Calculated properties

Ti2SnO6 [C222]
functional: PBE
remark: doubtful: it includes the strain energy of another functional's geometry
mixing enthalpy with respect to P6222 TiO₂ and P6222 SnO₂: -12.63 meV per atom

(1 0 1)-oriented La₂Pd₂Cd surface [P4/mbm], 3.5 Å film
functional: PBEsol
work function: 2.65 eV

ordered AlAs₀.₅P₀.₅ [P4̄m2]
functional: GW (G0W0@PBE)
calculated bandgap energy: 1.85 eV

Al₄Ga₂TeSe₅, two-dimensional structure
functional: PBEsol
remark: doubtful
E_vac − E_CBM: 4.03 eV

PbCdSeTe [R3m], substitutional As impurity at the Se site, 1 in 7
functional: PBEsol
substitutional energy: 1.22 eV

(112̄0)-oriented Sc₃C₂F surface [P3̄m1], 9.9 Å film
functional: PBEsol
surface energy σ: 2.14 J/m²

A15 Ti₃Ir, substitutional Pt impurity at the Ir site, 1 in 8
functional: PBEsol
remark: doubtful: it includes the strain energy of another functional's geometry
substitutional energy: -0.35 eV

ordered Hf₀.₅Zr₀.₅O₂ [I4₁/a], substitutional Y impurity at the Zr site, 1 in 4
functional: r2SCAN
substitutional energy: 2.47 eV

(112̄0)-oriented hexagonal MnNiGe surface, 6.1 Å film
functional: PBE
surface energy σ: 1.45 J/m²

AlB2-type YB₂, substitutional C impurity at the B site, 1 in 16
functional: r2SCAN
lattice constant a: 3.269 Å
unit-cell edge length c: 3.871 Å
average distance from the dopant site to its 3 nearest neighbors: 1.869 Å
atomic volume change ΔΩ/Ω0: -1.661 %

ordered Ba₀.₅Sr₀.₅Hf₀.₅Ti₀.₅O₃ [Pmmm]
functional: SevenNet-0+D3(BJ) (machine-learned potential)
E_f: -3.36 eV per atom

BiSbSe2Te [C2/m]
functional: MACE-MPA-0+D3(BJ) (machine-learned potential)
lowest optical phonon frequency at Γ (imaginary shown as negative): 42.27 cm^-1

(1 0 0)-oriented PbFCl-type ZrOS surface, 3.6 Å film
functional: PBE
calculated direct band gap: 2.256 eV

half-Heusler MgPtSb [F-43m]
functional: LDA
remark: doubtful: it includes the strain energy of another functional's geometry
E_f: -0.69 eV per atom

CoC2N2S2 [C2/m]
functional: HSE06
remark: doubtful
calculated max. energy gap near EF: 1.358 eV
observed: band gap 3.2 eV (powder, diffuse reflectance)

ZrMoP [P-62m], (10-10) surface, 17.9 Å film
functional: PBEsol
near-Fermi-level density of states (DOS, window half-width ≈ 0.2 eV): 0.515 states/eV per atom

(0 1 0)-oriented ordered Zr₀.₅Ti₀.₅C surface [Pmmn], 9.6 Å film
functional: PBEsol
near-Fermi-level density of states (DOS, window half-width ≈ 0.2 eV): 0.209 states/eV per atom

rhombohedral MoS₂, two-dimensional structure, 3 layers
functional: HSE06@PBE
remark: doubtful: the step to a band edge, which was taken from another method's bands, may not hold here
calculated direct band gap: 2.208 eV

SnSi3 [P3m1]
functional: PBE
E_f: 0.15 eV per atom

CoNi₃Si₈ [Cmmm], neutral Ni vacancy (site 1 of 2), 24-atom cell
functional: PBEsol
near-Fermi-level density of states (DOS, window half-width ≈ 0.4 eV): 0.257 states/eV per atom

Sc₂BiAlO₆ [R3]
functional: PBEsol
E_f: -2.80 eV per atom

HfGeO₄ [Cmmm]
functional: PBE
B0: 205 GPa
observed: HfGeO4 (I41/a): bulk modulus 242 GPa

(0 0 1)-oriented Na₃HF₂ surface [C2/m], 6.3 Å film
functional: PET-MAD-S 1.6 (machine-learned potential)
surface energy σ: 0.48 J/m²

La₄Sc₃InO₁₂ [P1̄]
functional: MACE-MPA-0+D3(BJ) (machine-learned potential)
modulus of rigidity (Hill average): 75.54 GPa
polycrystalline Young's modulus (Hill): 195.7 GPa
frequency of the highest optical mode at Γ in the computed cell: 630.2 cm^-1
mixing enthalpy with respect to Pnma LaInO₃ and Pnma LaScO₃: 0.863 meV per atom

(1 1 0)-oriented C49 ZrSi₂ surface, 3.6 Å film
functional: PBEsol
remark: doubtful
near-Fermi-level density of states (DOS, window half-width ≈ 0.2 eV): 0.685 states/eV per atom

MoAsF [R3m], two-dimensional structure, 1 layer
functional: PBE+D3(BJ)
cleaving energy: 0.44 J/m²

(1 1 0)-oriented Fe₂PtPd surface [Pmmm], 8.7 Å film
functional: PBE
magnetization M: 1.67 μB per atom

Al6As2PSb3 [Cm]
functional: PBEsol
B0: 62 GPa

MgAl₇ [P6̄m2]
functional: PBE
calculated bandgap energy: 0.00 eV

NbNiAl₂ [I4̄m2]
functional: r2SCAN
near-Fermi-level density of states (DOS, window half-width ≈ 0.2 eV): 0.818 states/eV per atom
avg. Fermi velocity vF: 3.085 10⁵ m/s

Mg₂CdHg₃Te₆ [C2]
functional: r2SCAN
calculated bandgap energy: 0.74 eV

ZrS₂ [Pnma]
functional: r2SCAN
electron effective mass: 0.81 m_0